Formula  Symmetry  Case  measured  Method  Remark  Computed band gap [eV]
CaZn5Se2Te4  P3m1  -  -  hybrid DFT (HSE06)  -  1.6
Cu2CaSiS3Se  Cm  -  -  hybrid DFT (HSE06)  -  2.7
W3GaC2  P63/mmc  at 16 GPa  -  hybrid DFT (HSE06)  -  0.0
ZnP2  R3m  +1% biaxial strain in the (11-20) plane  unstrained ZnP2 (P41212): band gap 2.18 eV (single crystal, 293 K)  MS2  -  0.0
Sn6TeSe  Pmm2  biaxially strained by +1.6% in the (010) plane  -  DFT (LDA)  -  0.0
MoP2  C2/m  +2.4% uniaxial strain along [001]  unstrained MoP2 (orthorhombic Cmc21): band gap 0 eV (metallic, no gap)  rev-vdW-DF2  -  0.0
La2Rh3Hg  R-3m  -  -  DFT (r2SCAN)  -  0.0
In2B2Al3Sb7  R3m  -  -  DFT-PBEsol  -  0.0
massicot (lead(II) oxide)  -  -0.8% uniaxial strain parallel to [001]  unstrained PbO (orthorhombic, Pbcm): band gap 2.67 eV (300 K, indirect)  GLLB-SC  -  4.0
La2MoO6  Ccce  -  La2MoO6 (I-42m): band gap 3.65 eV (powder, absorption edge from reflection spectrum)  DFT (r2SCAN)  -  3.0
Ag4Tl4S6TeSe  P1  +1.2% uniaxial strain parallel to [001]  -  DFT (r2SCAN)  -  0.0
Na4IrS4  C2/m  -  -  TASK  not the ground state  0.0
Ru5Ir2Ni  R-3m  -  -  DFT (r2SCAN)  -  0.0
SiGe3N4O2  P1  -  -  hybrid DFT (HSE06)  -  5.0
Bi3SbV4O16  P2  biaxially strained by +1.6% in the (100) plane  -  TASK  -  2.5
Nb2PtAl3  R-3m  -  -  DFT (LDA)  -  0.0
Ge3SeTe2  I4/mmm  -  -  HSEsol  -  0.4
Co2PdSe4  P1  atomic ordering with Cm symmetry  -  hybrid DFT (HSE06)  -  0.0
C14H24N2NiO15P4  C2/c  biaxially strained by +2% in the (001) plane  -  N12-SX  -  4.0
silica  Cc  biaxially strained by -0.75% in the (001) plane  unstrained SiO2 (quartz, P3121): band gap 9.0 eV (approximate)  hybrid DFT (HSE06)  -  7.5
ZnO  F-43m  +1.12% shear strain between [110] and [001]  unstrained ZnO (zinc blende, F-43m): band gap 3.27 eV  DD-RSH-CAM  -  3.2
TlI-type tin monosulfide  -  +2% (010) biaxial strain, out-of-plane dimension fixed  unstrained SnS (phase not stated): band gap 1.1 eV (indirect, bulk)  evGW@r²SCAN  -  1.3
Cd2HfTiO6  R3  +1.5% uniaxial strain along [0001]  -  hybrid DFT (HSE06)  -  4.6
SnBr2  Pnma  +3% uniaxial strain along [001], other dimensions held  unstrained SnBr2 (Pnma): band gap 3.4 eV (powder, 300 K, diffuse reflectance)  hybrid DFT (HSE06)  -  3.2